First-principles data

- Nb5TaN6 [Cm], +1.5% isotropic strain within the (001) plane: PBE cell parameter a 12.47 Å, unit-cell parameter b 3.026 Å, c-axis lattice parameter 7.550 Å, mass per unit volume 9.230 g/cm^3, average nearest-neighbor distance 2.203 Å, minimum first-shell distance around Ta 2.186 Å
- PbSiGe2 [P-4m2], uniaxial strain ∥ [100]: +2.4%: PET-OMat-S (machine-learned potential) cell volume per atom 27.4 Å3/atom
- CoNi2Cu3 [Cm]: r2SCAN density of states within about 0.2 eV of the Fermi energy 0.643 states/eV per atom, spin polarization near EF -46.94 %, maximum spin magnetic moment on a single atom 1.895 μ_B
- ReO3-type WO3: PBEsol cell parameter a 3.808 Å, mass per unit volume 6.971 g/cm^3, average nearest-neighbor distance 1.904 Å, minimum first-shell distance around O 1.904 Å, longest O bond length in the first coordination shell 1.904 Å [measured: a = 3.772 Å (powder); WO3 (P21/c): density 7.16 g/cm³ (crystalline, approximate)]
- Zn2BeMgS4 [R3m], uniaxial strain ∥ [1-100]: -2.4%: PBEsol cell volume per atom 18.6 Å3/atom
- Ni6GdNaO8 [R3]: PBE+U maximum spin magnetic moment on a single atom 6.830 μ_B
- CdZn4S5 [R3m], +2% uniaxial strain along [0001]: LDA electron effective mass m* 0.16 m_e
- β-SiBr4, uniaxial strain ∥ [001]: -0.75%: r²SCAN+D3(BJ) harmonic mean of the directional hole effective masses 2.628 m_e
- Zn2N [R-3m]: LDA lowest optical phonon frequency at Γ (imaginary shown as negative) 161.5 cm-1
- TiBi2PbO6 [Pmm2]: PBEsol electron effective mass m* 0.55 m_e
- NiPdPtFe [Pmmm]: LAK density of states within about 0.2 eV of the Fermi energy 0.532 states/eV per atom, ⟨vF⟩ 4.111 10⁵ m/s, spin polarization near EF -59.94 %, maximum spin magnetic moment on a single atom 3.471 μ_B
- WSTe [P6_3mc]: PBE+D3(BJ) calculated E_gap 0.51 eV
- TiTaO4 [I-4m2], +1.5% uniaxial strain along [100]: PBE density of states within about 0.2 eV of the Fermi energy 0.621 states/eV per atom, spin polarization near EF 86.58 %, maximum spin magnetic moment on a single atom 0.649 μ_B, strain energy per atom 0.065 meV atom⁻¹, uniaxial normal stress (compression negative) 1.442 GPa
- NbHfO4 [P-4m2]: PET-OMat-S (machine-learned potential) cell volume per atom 11.1 Å3/atom
- B2 FeCo, uniaxial strain ∥ [110]: -2%: MEAM (force field) (remark: without LO-TO splitting) highest-frequency Γ mode without LO–TO splitting 294 cm-1
- ZnSn5O6 [Pmm2], uniaxial strain ∥ [010]: -2%: GLLB-SC calculated E_gap 0.47 eV
- Ti2CGe MAX phase [P63/mmc], +2% uniaxial strain along [0001]: r2SCAN cell parameter a 3.072 Å, c-axis lattice parameter 13.17 Å, mass per unit volume 5.566 g/cm^3, average nearest-neighbor distance 2.285 Å, minimum first-shell distance around C 2.125 Å, longest C bond length in the first coordination shell 2.125 Å [measured: unstrained Ti2CGe (P63/mmc): a = 3.079 Å (powder), density 5.68 g/cm³ (theoretical density from lattice parameters)]
- Th5Sb3 [P6_3/mcm], pressurized to 2 GPa: r2SCAN cell volume per atom 30.1 Å3/atom
- Na3BN2 [P2_1/c], -1.6% isotropic strain within the (100) plane: rev-vdW-DF2 harmonic mean of the directional hole effective masses 2.849 m_e
- Mg4GeSiO8 [P3m1]: rigid-ion Morse (force field) VRH shear modulus G 49.34 GPa, Hill Young's modulus EH 128.7 GPa, elastic stiffness constant C11 145.8 GPa, elastic stiffness constant C12 80.88 GPa, elastic stiffness constant C13 64.84 GPa, elastic stiffness constant C33 311.9 GPa
- InBNSb [Cm]: vdW-DF-cx cell volume per atom 16.9 Å3/atom
- NiPtGeSi [Pmc2_1]: vdW-DF-C09 density of states within about 0.2 eV of the Fermi energy 0.254 states/eV per atom
- HfSiC2 [R3m]: rSCAN calculated E_gap 1.55 eV
- Zn5S3Se2 [Imm2]: PBE mass per unit volume 5.051 g/cm^3, average nearest-neighbor distance 2.395 Å, cell parameter a 3.518 Å, unit-cell parameter b 17.72 Å, c-axis lattice parameter 6.127 Å, ⟨dNN⟩ (Zn site, 6-fold coordination) 2.691 Å